{"compound": "VTa8N9", "space_group": "R3m", "system": "dopants on mutually distant sites", "method": "r2SCAN", "lattice constant a [Å]": 8.757, "lattice constant c [Å]": 17.16, "shortest distance between the two V atoms [Å]": 5.056}
{"compound": "CdZn2SSe2", "space_group": "I-4m2", "method": "r2SCAN", "lattice constant a [Å]": 4.028, "lattice constant c [Å]": 17.36}
{"compound": "monoclinic WO3", "space_group": "P2_1/c", "system": "substitutional selenium impurity at the tungsten site (site 2 of 2), site fraction 1/8", "method": "r2SCAN", "lattice constant a [Å]": 7.251, "lattice constant b [Å]": 7.317, "lattice constant c [Å]": 10.42, "mean distance from the doped site to its 6 nearest neighbours [Å]": 1.888, "change in volume per atom [%]": -5.353}
{"compound": "CrW8", "space_group": "I4/mmm", "method": "r2SCAN", "lattice constant a [Å]": 9.409, "lattice constant c [Å]": 3.145, "density [g/cm³]": 18.16, "mean distance to the nearest neighbour [Å]": 2.696, "shortest distance between two atoms [Å]": 2.686}
{"compound": "Sn2VSe6", "space_group": "R-3", "method": "r2SCAN+D3(BJ)", "remark": "not the ground state; doubtful", "lattice constant a [Å]": 6.552, "lattice constant c [Å]": 17.57, "density [g/cm³]": 5.814, "mean distance to the nearest neighbour [Å]": 2.550, "mean spacing of the layers [Å]": 5.856}
{"compound": "GaSe", "space_group": "P-6m2", "system": "substitutional hafnium impurity at the gallium site (site 1 of 2), site fraction 1/16", "method": "r2SCAN+D3(BJ)", "lattice constant a [Å]": 3.781, "lattice constant c [Å]": 16.07, "mean distance from the doped site to its 4 nearest neighbours [Å]": 2.556, "change in volume per atom [%]": 1.333}
{"compound": "Bi2ScSbTe6", "space_group": "Pm", "method": "r2SCAN+D3(BJ)", "lattice constant a [Å]": 7.476, "lattice constant b [Å]": 4.280, "lattice constant c [Å]": 10.73}
{"compound": "Pt2B", "space_group": "P6_3/mmc", "system": "substitutional gallium impurity at the platinum site, site fraction 1/16", "method": "r2SCAN", "lattice constant a [Å]": 2.973, "lattice constant c [Å]": 10.14, "mean distance from the doped site to its 3 nearest neighbours [Å]": 2.547, "change in volume per atom [%]": 1.175}
{"compound": "SrB2PtO6", "space_group": "R-3", "system": "substitutional zinc impurity at the boron site, site fraction 1/8", "method": "r2SCAN", "lattice constant a [Å]": 4.910, "lattice constant c [Å]": 16.82, "mean distance from the doped site to its 3 nearest neighbours [Å]": 1.897, "change in volume per atom [%]": 1.523}
{"compound": "ScLuLa2O6", "space_group": "P-6m2", "system": "substitutional chlorine impurity at the oxygen site (next to 3 Lu), site fraction 1/24", "method": "HSE06", "lattice constant a [Å]": 3.852, "lattice constant c [Å]": 12.39, "mean distance from the doped site to its 3 nearest neighbours [Å]": 2.565, "change in volume per atom [%]": 2.205}
{"compound": "InCu3BaS4", "space_group": "Ama2", "system": "substitutional zinc impurity at the indium site, site fraction 1/4", "method": "r2SCAN", "lattice constant a [Å]": 10.45, "lattice constant b [Å]": 10.77, "lattice constant c [Å]": 6.648, "mean distance from the doped site to its 4 nearest neighbours [Å]": 2.371, "change in volume per atom [%]": -1.448}
{"compound": "NiPt4Co", "space_group": "P4/mmm", "method": "r2SCAN", "lattice constant a [Å]": 2.728, "lattice constant c [Å]": 11.25, "density [g/cm³]": 17.82, "mean distance to the nearest neighbour [Å]": 2.613, "shortest distance between two atoms [Å]": 2.596}
{"compound": "wurtzite-stannite HgCu2SiS4", "method": "HSE06", "lattice constant a [Å]": 7.634, "lattice constant b [Å]": 6.512, "lattice constant c [Å]": 6.289, "density [g/cm³]": 5.142, "mean distance to the nearest neighbour [Å]": 2.235, "mean distance from S to its 4 nearest neighbours [Å]": 2.343, "experimental value": "a = 7.592, b = 6.484, c = 6.269 Å (cell quoted from ICSD entry 627928, on the paper's own axes), density 5.2271 g/cm³ (orthorhombic, X-ray density)"}
{"compound": "Ru4GeSi3", "space_group": "P4/mmm", "system": "Ga substituting for Ge, 1 in 4", "method": "r2SCAN", "lattice constant a [Å]": 2.933, "lattice constant c [Å]": 11.77, "mean distance from the doped site to its 8 nearest neighbours [Å]": 2.601, "change in volume per atom [%]": -0.172}
{"compound": "TaMoN", "space_group": "P4/nmm", "system": "Pb substituting for Ta, 1 in 8", "method": "r2SCAN", "lattice constant a [Å]": 3.122, "lattice constant c [Å]": 7.821, "mean distance from the doped site to its 5 nearest neighbours [Å]": 2.477, "change in volume per atom [%]": 2.990}
{"compound": "PbSi2C3", "space_group": "P3m1", "system": "substitutional phosphorus impurity at the silicon site (site 1 of 4), site fraction 1/12", "method": "r2SCAN", "lattice constant a [Å]": 3.276, "lattice constant c [Å]": 16.44, "mean distance from the doped site to its 4 nearest neighbours [Å]": 1.881, "change in volume per atom [%]": -0.439}
{"compound": "ordered GaP0.5Sb0.5", "space_group": "P3m1", "system": "substitutional sulfur impurity at the antimony site (site 2 of 2), site fraction 1/8", "method": "r2SCAN", "lattice constant a [Å]": 4.072, "lattice constant c [Å]": 13.40, "mean distance from the doped site to its 4 nearest neighbours [Å]": 2.505, "change in volume per atom [%]": -1.464}
{"compound": "Ti2SbS", "space_group": "R3m", "method": "r2SCAN", "lattice constant a [Å]": 3.564, "lattice constant c [Å]": 19.37}
{"compound": "Hf2TiSiO8", "space_group": "I-4m2", "system": "Al substituting for Si, 1 in 4", "method": "r2SCAN", "lattice constant a [Å]": 6.682, "lattice constant c [Å]": 6.214, "mean distance from the doped site to its 4 nearest neighbours [Å]": 1.746, "change in volume per atom [%]": 0.849}
{"compound": "RbScS2", "space_group": "R3m", "method": "HSE06", "lattice constant a [Å]": 3.838, "lattice constant c [Å]": 22.95, "density [g/cm³]": 3.311, "mean distance to the nearest neighbour [Å]": 2.778, "mean distance from Rb to its 13 nearest neighbours [Å]": 3.587}
{"compound": "ordered In0.5Al0.5As0.625Sb0.375", "space_group": "Cm", "method": "r2SCAN", "lattice constant a [Å]": 28.14, "lattice constant b [Å]": 4.282, "lattice constant c [Å]": 7.433}
{"compound": "TaHfCa2N4", "space_group": "P2/m", "method": "r2SCAN", "lattice constant a [Å]": 5.574, "lattice constant b [Å]": 3.217, "lattice constant c [Å]": 5.855}
{"compound": "Ta3GeN", "space_group": "Cmcm", "system": "substitutional arsenic impurity at the germanium site, site fraction 1/6", "method": "r2SCAN", "lattice constant a [Å]": 3.326, "lattice constant b [Å]": 10.57, "lattice constant c [Å]": 8.144, "mean distance from the doped site to its 8 nearest neighbours [Å]": 2.686, "change in volume per atom [%]": 0.352}
{"compound": "Al9CuMoW", "space_group": "P312", "system": "substitutional gallium impurity at the aluminum site (site 4 of 4), site fraction 1/27", "method": "r2SCAN", "lattice constant a [Å]": 4.864, "lattice constant c [Å]": 8.706, "mean distance from the doped site to its 12 nearest neighbours [Å]": 2.790, "change in volume per atom [%]": 0.031}
{"compound": "AlCo2Mo", "space_group": "Fm-3m", "method": "PBEsol", "lattice constant a [Å]": 5.820}
{"compound": "HgCaBr2", "space_group": "R-3m", "method": "HSE06", "lattice constant a [Å]": 4.264, "lattice constant c [Å]": 35.67, "density [g/cm³]": 3.551, "mean distance to the nearest neighbour [Å]": 3.249, "shortest distance between two atoms [Å]": 2.911}
{"compound": "InCa4Sb", "space_group": "P4/mmm", "system": "substitutional tin impurity at the antimony site, site fraction 1/4", "method": "r2SCAN", "lattice constant a [Å]": 5.336, "lattice constant c [Å]": 7.592, "mean distance from the doped site to its 8 nearest neighbours [Å]": 3.247, "change in volume per atom [%]": 0.546}
{"compound": "ilmenite TiNiO3", "system": "substitutional magnesium impurity at the titanium site, site fraction 1/8", "method": "r2SCAN", "lattice constant a [Å]": 5.020, "lattice constant c [Å]": 13.62, "mean distance from the doped site to its 6 nearest neighbours [Å]": 2.089, "change in volume per atom [%]": -1.123}
{"compound": "Ga9Zr2Y", "space_group": "P4/mmm", "method": "r2SCAN", "lattice constant a [Å]": 4.130, "lattice constant c [Å]": 12.47}
{"compound": "CuNiCo4", "space_group": "P3m1", "method": "r2SCAN", "lattice constant a [Å]": 2.473, "lattice constant c [Å]": 24.39}
{"compound": "stibnite Sb2S3", "space_group": "Pnma", "system": "Na substituting for Sb (3-fold site), 1 in 16", "method": "r2SCAN+D3(BJ)", "lattice constant a [Å]": 11.68, "lattice constant b [Å]": 3.815, "lattice constant c [Å]": 10.90, "mean distance from the doped site to its 3 nearest neighbours [Å]": 2.881, "change in volume per atom [%]": -1.273}
{"compound": "orthorhombic SrSnO3", "space_group": "Pnma", "system": "Ag substituting for Sr, 1 in 8", "method": "r2SCAN", "lattice constant a [Å]": 5.722, "lattice constant b [Å]": 8.060, "lattice constant c [Å]": 5.706, "mean distance from the doped site to its 8 nearest neighbours [Å]": 2.726, "change in volume per atom [%]": -0.745}